Simulation summary

| Formula | Space group | Case | Method | Remark | Result | measured |
|---|---|---|---|---|---|---|
| Ga2TeSe | R3m | -3.6% biaxial strain in the (0001) plane, other dimensions held | r2SCAN+D3(BJ) | - | calculated bandgap 0.94 eV | GaTe0.5Se0.5 (alloy, monoclinic, C2/m): band gap 1.8 eV (nanostructure, photoluminescence) |
| ordered AgAl<sub>0.5</sub>In<sub>0.5</sub>Te<sub>2</sub> | I-4 | - | HSE06@PBE | - | calculated bandgap 1.39 eV | - |
| ordered Si<sub>0.5</sub>Ge<sub>0.5</sub> | P6<sub>3</sub>/mmc | with the lattice vectors of SiSn | GGA-PBEsol | doubtful | average Fermi velocity 10.00 10⁵ m/s | - |
| BaH<sub>2</sub> | Pnma | - | PBE0@PBE | - | calculated E<sub>g</sub>^dir 5.101 eV | - |
| AlGa<sub>2</sub>Sc<sub>3</sub>N<sub>6</sub> | Cm | at 12 GPa | r²SCAN | - | electron effective mass 0.71 m_0 | - |
| ordered Cd<sub>0.25</sub>Zn<sub>0.75</sub>O | Amm2 | - | MACE-MPA-0 (machine-learned potential) | - | G<sub>VRH</sub> 26.81 GPa; Young's modulus E in the Hill approximation 74.06 GPa; Poisson's ratio from the Hill-averaged bulk and shear moduli 0.381; longitudinal sound velocity v<sub>l</sub> (polycrystalline) 5.057 km s⁻¹; polycrystalline transverse sound velocity 2.215 km s⁻¹; Debye temperature (elastic) 307.9 K | - |
| ordered Sc<sub>0.5</sub>Ga<sub>0.5</sub>N | R-3m | - | GGA-PBE | - | minimum optical phonon frequency ω<sub>min</sub> at the Γ point (imaginary modes negative) 124.5 cm^-1; average high-frequency dielectric constant 9.079; direction-averaged n(0) 3.013; Δn (n<sub>e</sub> − n<sub>o</sub>) -0.057 | - |
| MgZnO2 | P3m1 | +0.8% uniaxial strain along [0001] | GW (G0W0@PBE) | - | calculated bandgap 3.39 eV | Mg0.5Zn0.5O (alloy): band gap 4.5 eV (film, metastable solid solution) |
| AuInSb<sub>2</sub> | P-4m2 | - | revPBE | - | near-Fermi-level density of states (DOS, window half-width ≈ 0.2 eV) 0.535 states/eV per atom; average Fermi velocity 6.308 10⁵ m/s | - |
| ordered In<sub>0.5</sub>Ga<sub>0.5</sub>As<sub>0.5</sub>Sb<sub>0.5</sub> | Pmm2 | (001) in-plane biaxial strain of +3% | PET-MAD-S 1.6 (machine-learned potential) | without LO-TO splitting | highest Γ-point phonon frequency 216 cm^-1 | - |
| CdZn9 | Amm2 | +1.5% biaxial strain in the (001) plane, other dimensions held | WC | doubtful: the k-mesh, or the interpolation on it, may be too coarse | near-Fermi-level density of states (DOS, window half-width ≈ 0.2 eV) 0.255 states/eV per atom | - |
| HfSi2N4 | R3m | on the lattice of GeSi2N4 | GGA-PBEsol | - | electron effective mass 0.44 m_0 | - |
| CoBe<sub>3</sub>O<sub>4</sub> | I-42m | - | r2SCAN+rVV10 | - | total magnetic moment per atom 0.38 μB/atom | - |
| TaAsI | P-6m2 | - | r2SCAN+D3(BJ) | - | atomic volume 23.8 Å^3/atom | - |
| Hf9Mn4As | P63/mmc | - | GGA-PBE | - | atomic volume 18.5 Å^3/atom | - |
| ordered Ge<sub>0.5</sub>Si<sub>0.5</sub>O<sub>2</sub> | P2<sub>1</sub>/c | +1% axial strain in the [010] direction | RPBE | - | electron effective mass 0.35 m_0 | - |